| Compound | Space group | Case | Functional | Remark | Formation energy [eV per atom] | expt. |
|---|---|---|---|---|---|---|
| Ag2TlInS4 | I-4, No. 82 | - | DFT (LDA) | doubtful: it includes the strain energy of another functional's geometry | -0.3 | - |
| TiPd3 | Pmmn, No. 59 | - | DFT (LDA) | doubtful: it includes the strain energy of another functional's geometry | -0.6 | TiPd3 (P63/mmc): formation enthalpy = -260 kJ/mol (powder, direct synthesis calorimetry) |
| titanium diselenide (TiSe2) | P42/mnm, No. 136 | - | DFT (LDA) | - | -1.0 | - |
| AgCd2AlSe4 | P1, No. 1 | P1-ordered, unlike-pair fraction 50% | DFT-PBEsol | - | -0.5 | - |
| MoSi7C8 | P3m1, No. 156 | - | DFT (LDA) | doubtful: it includes the strain energy of another functional's geometry | -0.1 | - |
| Ti2TaS6 | C2/m, No. 12 | - | DFT-r2SCAN | doubtful: it includes the strain energy of another functional's geometry | -1.4 | - |
| In8P3Sb5 | Cm, No. 8 | Cm-ordered, unlike-pair fraction 42% | DFT-PBEsol | - | -0.1 | - |
| MgCoIr2B | P4/mmm, No. 123 | - | BEEF-vdW | - | -0.2 | - |
| Ce2Co2SiGeH2 | P4mm, No. 99 | - | DFT-r2SCAN | - | -0.7 | - |
| In7Zn5 | Pmm2, No. 25 | - | PET-MAD-S 1.6 (machine-learned potential) | - | 0.1 | - |
| lead thiosilicate (Pb2SiS4) | Ama2, No. 40 | - | TM | doubtful: it includes the strain energy of another functional's geometry | -0.7 | - |
| scandium(III) selenide (Sc2Se3) | R-3, No. 148 | - | RPA@r²SCAN | - | -1.9 | - |
| La3TaSe7 | Cmcm, No. 63 | - | SevenNet-l3i5 (machine-learned potential) | - | -1.6 | - |
| YAu5Al2 | I4/mmm, No. 139 | - | DFT (LDA) | doubtful: it includes the strain energy of another functional's geometry | -0.5 | - |
| Hf4S | Pm-3m, No. 221 | - | MACE-MPA-0 (machine-learned potential) | - | -0.4 | - |
| Ge2TiTe4 | C2/m | - | GAM | - | 0.0 | - |